| crystal | symmetry | case | method | remark | electron effective mass m* [mₑ] | experiment |
|---|---|---|---|---|---|---|
| Sr3N2 | C2/m | +3% uniaxial strain along [100], other dimensions held | DFT (PBEsol) | - | 0.22 | - |
| W4SeTe7 | Pm | - | DFT (LDA) | - | 0.59 | - |
| Na3BrI2 | P1 | ordered P1 structure with 50% unlike-atom pairs | DFT (PBEsol) | - | 0.37 | - |
| Ca3YNP2 | Immm | -0.75% uniaxial strain parallel to [001] | DFT (r2SCAN) | - | 0.29 | - |
| ordered PbMg0.5Zn0.5S2 | Pmm2 | - | DFT (LDA) | - | 0.31 | - |
| ordered In0.4Ga0.6As | Imm2 | - | DFT (r2SCAN) | - | 0.03 | - |
| Na2ReF6 | P-3m1 | - | AM05 | - | 3.28 | - |
| RbKS5 | Cm | with the lattice vectors of RbKSe5 | DFT (r2SCAN) | - | 1.27 | - |
| Bi2O2Se | I4/mmm | under uniaxial strain of -2.4% in the [100] direction, other dimensions fixed | HLE17 | - | 0.21 | unstrained Bi2O2Se (body-centred tetragonal, I4/mmm): electron mass = 0.14 m_e (single crystal, in the basal plane, 10 K, ARPES) |
| GeSe2 | I-42d | - | DFT (PBEsol) | - | 0.53 | - |
| Ba3Sn2O7 | Cmmm | - | mBEEF | - | 0.33 | - |
| Cu2GaAlS4 | I-4 | -1.5% uniaxial strain along [110] | DFT (r2SCAN) | - | 0.23 | - |
| Li4Sr4Bi3Sb | I4mm | +1.5% uniaxial strain parallel to [100] | GLLB-SC | doubtful | 0.52 | - |
| orthorhombic LaTaO4 | - | +0.75% [001]/[100] shear strain | DFT (PBEsol) | - | 1.47 | - |
| TiSSe | I212121 | -1% uniaxial strain along [010] | WC | - | 1.27 | - |
| pyrite PtN2 | - | -1.5% equibiaxial strain in (111), other strain components zero | hybrid DFT (HSE06) | - | 0.75 | - |